compound  symmetry  system  theory  remark  result  lab value
Au₂GeSTe₂  P3m1  -  HSE06  -  calculated band-gap energy 0.0 eV  -
monoclinic hafnium oxide  -  -  G0W0+BSE  -  refractive index at λ = 589 nm from the Bethe–Salpeter equation 2.172  HfO2 (monoclinic, P21/c): refractive index 1.88 (film, at 630 nm, sputtered 120 min, 410 nm thick, spectrophotometry)
Ca₄TeSe₃  R3̄m  in the unit cell of Sr₄TeSe₃  RS-DDH+SOC  -  calculated smallest direct gap 2.847 eV  -
Hf2GeSiO8  Cmm2  on the lattice of Hf2SnSiO8  HSE06+BSE  -  refractive index at λ = 589 nm from the Bethe–Salpeter equation 2.073  -
Sn2Si2CGe3  Amm2  -4.5% uniaxial strain along [001]  PBEsol  -  ΔE vs. the undeformed cell 8.903 meV per atom; uniaxial stress (+ tensile, − compressive) -2.840 GPa  -
ZnAl2SnAs4  I-42m  -  PBEsol  -  ΔH_f -0.3 eV per atom  -
AlGaN₂  P4/mmm  -  r²SCAN+D3(BJ)  -  calculated band-gap energy 1.8 eV  -
PtAgCu₂  Fm3̄m  -  MACE-MPA-0 (machine-learned potential)  -  mean atomic volume 14 A^3/atom  -
CuBC₄N₄ (copper(I) tetracyanoborate)  P4̄3m  +1.2% equibiaxial strain in (111)  HSE06+BSE  -  E_b (lowest direct exciton) 1.566 eV; first bright exciton energy E_X 3.461 eV; refractive index at λ = 589 nm from the Bethe–Salpeter equation 1.960  -
SnHg₄Se₂Te₃  Cm  -  HSE06  -  calculated band-gap energy 0.0 eV  -
CsK₂ScP₂O₈  P3̄m1  -  HSE12  -  mean atomic volume 15 A^3/atom  volume 14.72 Å³/atom (293 K, diffraction)
NaHClF  Pmn21  -  r²SCAN+D3(BJ)-ATM  -  average electronic part of the relative permittivity 2.168; long-wavelength index of refraction (isotropic average) 1.473  -
stannite-type Cu₂ZnGeTe₄  -  uniaxial strain ∥ [110]: -3%  MACE-MPA-0 (machine-learned potential)  without LO-TO splitting  highest optical phonon frequency at Γ 202 cm^-1  -
CsK₂Cu₃As₂  R3̄m  -  r2SCAN  -  mean atomic volume 26 A^3/atom  -
NaCuHgSnS₄  I4̄  -  PBEsol  -  ΔH_f -0.5 eV per atom  -
Cd₂Be₂S₃Se  Amm2  -  HSE06  -  calculated band-gap energy 2.6 eV  -